Calculated properties

According to PBE, RuPt₂NiGe₄ (ruthenium platinum nickel germanide) in Pm, #6 (uniaxially strained by -4.5% along [010]) has a mean density of states in a window of roughly ±0.2 eV centred on EF of 0.486 states/eV per atom, an elastic strain energy of 6.440 meV per atom and a uniaxial stress σ (positive in tension) of -1.975 GPa.
At the PET-OMAD-S (machine-learned potential) level, Au4InSn in R3 (remark: without LO-TO splitting) shows an ω_max(Γ) of 180 cm-1.
According to PBE, ordered Cd₀.₂₅Zn₀.₇₅Se₀.₁₂₅S₀.₆₂₅Te₀.₂₅ in Cmm2, #35 (biaxially strained by +1% in the (001) plane) has a lattice parameter a of 8.247 Å, a b-axis length of 8.273 Å, a c-axis lattice parameter of 11.45 Å, a theoretical density of 4.724 g/cm3, a ⟨dNN⟩ of 2.462 Å and a shortest center-to-vertex distance in the Cd coordination polyhedron of 2.571 Å.
According to WC, a nanosheet of SnSe (tin selenide) has a theoretical band-gap energy of 2.19 eV.
According to PBEsol, ordered Sc₀.₂₅Ga₀.₂₅Al₀.₅N in Cm, #8 (P = 2.5 GPa) has a theoretical lowest direct band-gap energy E_dir of 3.212 eV.
Measurements on GaAs (F-43m) find a band gap of 1.43 eV (bulk). According to GW (G₀W₀@PBE), ZB GaAs has a theoretical band-gap energy of 0.99 eV.
At the MACE-MPA-0 (machine-learned potential) level, ordered Ge₀.₅Si₀.₅O₂ in Cmmm, #65 (remark: without LO-TO splitting) shows an ω_max(Γ) of 859 cm-1.
At the PBE level, InAl₂NP₂ in P3m1, #156 shows a theoretical density of 3.571 g/cm3, a ⟨dNN⟩ of 2.268 Å, a lattice parameter a of 3.729 Å, a c-axis lattice parameter of 9.452 Å and a mean radius of the first coordination shell around the indium site of 2.206 Å.
At the GW (G₀W₀@PBE) level, AgCu3O2 in R-3m (at 4 GPa) (remark: doubtful: the step to a band edge, which was taken from another method's bands, may not hold here) shows a theoretical lowest direct band-gap energy E_dir of 1.458 eV.
According to PBEsol, ZrTi₅ intermetallic in P6̄m2, #187 (P = 20 GPa) has a lattice parameter a of 2.803 Å, a c-axis lattice parameter of 13.54 Å, a theoretical density of 5.957 g/cm3, a ⟨dNN⟩ of 2.718 Å, a shortest center-to-vertex distance in the Zr coordination polyhedron of 2.803 Å and a longest Zr bond length in the first coordination shell of 2.919 Å.
According to r2SCAN, MgMnSeTe in Pmm2, #25 has a net spin moment of 0.00 μB per atom.
At the PBEsol level, PbNb₂O₆ (lead niobium oxide) in R3, #146 shows a harmonic average of the effective mass of holes over crystal directions of 2.102 m_e.
According to PBE, LiAgP2S6 in C2 (-0.5% biaxial strain in the (010) plane) has a theoretical band-gap energy of 1.16 eV.
At the PET-OMat-S (machine-learned potential) level, Be₁₂V intermetallic in I4/mmm, #139 (biaxially strained by +0.5% in the (001) plane) shows an average volume per atom of 8.4 A^3/atom.
According to AM05, RuFe₃C₄ (ruthenium iron carbide) in R3, #146 (biaxially strained by -1.5% in the (112̄0) plane) (remark: doubtful: the gap is so narrow that the bands may be inverted) has a harmonic average of the effective mass of holes over crystal directions of 1.977 m_e.
At the rev-vdW-DF2 level, AuPb₂Sn₂ intermetallic in Ccc2, #37 (biaxially strained by -1% in the (001) plane) shows an average volume per atom of 29.0 A^3/atom.
At the PBE level, orthorhombic tridymite (SiO₂) in C222₁, #20 (under uniaxial strain of +1% in the [100] direction, other dimensions fixed) shows a ⟨dNN⟩ of 1.621 Å, a shortest center-to-vertex distance in the Si coordination polyhedron of 1.615 Å and a longest Si bond length in the first coordination shell of 1.627 Å.
According to WC, LaRhPb3 in I4mm has a formation energy of -0.37 eV/atom.
According to PBE, ordered Sn₀.₅Ge₀.₂₅Si₀.₂₅ in P4̄m2, #115 has an average volume per atom of 28.9 A^3/atom.
In the lab, Li2AuGe (F-43m) shows a volume of 14.68 Å³/atom (diffraction). According to PBE+D3, Li₂AuGe (lithium gold germanide) in F4̄3m, #216 has an average volume per atom of 14.4 A^3/atom.
According to PBEsol, wurtzite BeS has an elastic modulus C33 of 219.9 GPa and an elastic modulus C44 of 54.25 GPa.
At the PBE level, CuPt in P4/mmm (at 1.5 GPa) shows a volumetric change of -0.775 %.
At the optB88-vdW level, ordered GaTe₀.₂₅Se₀.₂₅S₀.₅ in P3m1, #156 (uniaxially strained by -1% along [11̄00]) shows an elastic strain energy of 0.523 meV per atom and a uniaxial stress σ (positive in tension) of -0.716 GPa.
According to SevenNet-l3i5+D3(BJ) (machine-learned potential), ordered Sc₀.₆₂₅Al₀.₃₇₅N in R3̄m, #166 (remark: without LO-TO splitting) has an ω_max(Γ) of 809 cm-1.